Compound & Symmetry & System & Theory & Remark & top zone-centre optical mode [cm-1] & experimental value \\
\hline
La2 Mg1 O6 Si1 & R$\bar{3}$ & - & PBEsol & without LO-TO splitting & 756 & - \\
Al1 Fe1 O4 & P2$_1$/c & - & CHGNet 0.3.0 (machine-learned potential) & not the ground state; without LO-TO splitting & 695 & - \\
antiperovskite Sr$_3$PbO & - & - & PBEsol+D3(BJ) & without LO-TO splitting & 267 & - \\
Au1 Mo1 Pt2 & P4/mmm & - & SevenNet-l3i5 (machine-learned potential) & without LO-TO splitting & 268 & - \\
Nb1 O4 Sr2 & I4/mmm & +2% uniaxial strain along [110] & HSEsol & without LO-TO splitting & 629 & - \\
Cu1 Pt1 W1 & P4/nmm & +2% biaxial strain in the (110) plane & PBEsol & without LO-TO splitting & 222 & - \\
Al2 Mg1 Se4 & P$\bar{4}$2m & - & PET-OMAD-S (machine-learned potential) & without LO-TO splitting & 406 & - \\
C6 Hf1 Si2 Ti3 & P3m1 & -0.75% biaxial strain in the (0001) plane & PBEsol & without LO-TO splitting & 793 & - \\
Nb & Fddd & +1.5% biaxial strain in the (010) plane & HSE06 & without LO-TO splitting & 214 & - \\
zircon-type GdAsO$_4$ & - & +2.25% shear strain between [110] and [001] & PBE0 & without LO-TO splitting & 895 & unstrained GdAsO4 (I41/amd): highest zone-centre phonon 887 cm⁻¹ (polarised Raman) \\
Ga1 Ge1 Ti4 & P$\bar{6}$m2 & - & PET-MAD-S 1.6 (machine-learned potential) & without LO-TO splitting & 284 & - \\
Au3AsSe4 & P-43m & - & r2SCAN & without LO-TO splitting & 146 & - \\
chalcopyrite-type ZnSnSb$_2$ & - & - & r2SCAN & without LO-TO splitting & 200 & - \\
Mo1 Te6 V2 & C2/m & -0.75% uniaxial strain along [010] & r2SCAN+D3(BJ) & without LO-TO splitting & 324 & - \\
γ-TiCu & - & +1.5% biaxial strain in the (110) plane & HSE06 & without LO-TO splitting & 311 & - \\
In2Ga6Se7S & P3m1 & +1% biaxial strain in the (0001) plane, other dimensions held & HSE06+D3(BJ) & without LO-TO splitting & 322 & - \\
Sr2CuSi & R3m & - & HSE06 & without LO-TO splitting & 247 & - \\
Br6 K3 Sc1 & C2/m & - & PBEsol & without LO-TO splitting & 241 & - \\
D03 Cu$_3$Al & - & +2% uniaxial strain along [001] & r2SCAN & without LO-TO splitting & 301 & - \\
Ge1 K2 Mg1 S4 & I$\bar{4}$2m & - & MACE-MPA-0 (machine-learned potential) & without LO-TO splitting & 367 & - \\
Ba1 In2 Se3 Te1 & C2 & - & PBEsol & without LO-TO splitting & 226 & - \\
Fe1 K1 La2 O6 & R$\bar{3}$ & - & PBEsol & without LO-TO splitting & 651 & - \\
Bi1 Cl1 Se1 & Pmmn & - & HSE06+D3 & without LO-TO splitting & 222 & - \\
Mo6 Ni1 Ru1 & Pm$\bar{3}$ & - & MACE-MPA-0 (machine-learned potential) & without LO-TO splitting & 181 & - \\